Simulation summary

Formula; Space group; Functional; Result; experiment
cubic GaCr4Se8; #216; PBE; magnetization M 0.8 μB/atom; -
trigonal FeCrSe2; #164; r2SCAN; "site magnetic moment (max.) 3.34 μB; saturation magnetic polarisation Js 0.00 T; magnitude of the spin polarisation P at the Fermi energy 100 %; energy gain of the FM state over the most stable alternative spin configuration -93 meV per magnetic atom"; -
monoclinic Be2Fe(PO4)2; #5; r2SCAN+U; calculated direct band gap 3.39 eV; -
tetragonal Na2BeSiO4; #82; r2SCANh; "calculated direct band gap 6.78 eV; crystal density 2.93 g/cm3"; -
ScRh4Al4Si4; I4/mmm; PBE; ΔEf -0.6 eV atom⁻¹; -
orthorhombic ScW3Re2B4; #47; r2SCAN; "shear modulus 198 GPa; modulus of elasticity in tension 493 GPa"; -
Li3FeF5; I41; r2SCAN+U; "crystal density 3.19 g/cm3; formation energy with respect to competing phases 72 meV per atom"; -
orthorhombic Hf3As2; #62; r2SCAN; atomic volume 19 Å^3/atom; -
monoclinic Li5InO4; #5; r2SCAN; atomic volume 10 Å^3/atom; -
trigonal LaMgAgP2; #156; HSE06; calculated direct band gap 2.04 eV; -
Zr7Be2Te2; Imm2; r2SCAN; B0 103 GPa; -
hexagonal WMoTe4; #187; HSE06; calculated direct band gap 1.27 eV; -
FeNiP; P-62m; PBE; atomic volume 11 Å^3/atom; -
monoclinic palladium(III) chloride (PdCl3); #15; QSGW; lowest direct quasiparticle bandgap at the QSGW level 1.64 eV; -
monoclinic sodium triborate (NaB3O5); #5; PBE; atomic volume 11 Å^3/atom; NaB3O5 (P21/c): volume = 11.12 Å³/atom (diffraction)
SrBe2F6; Fmm2; r2SCAN; atomic volume 12 Å^3/atom; -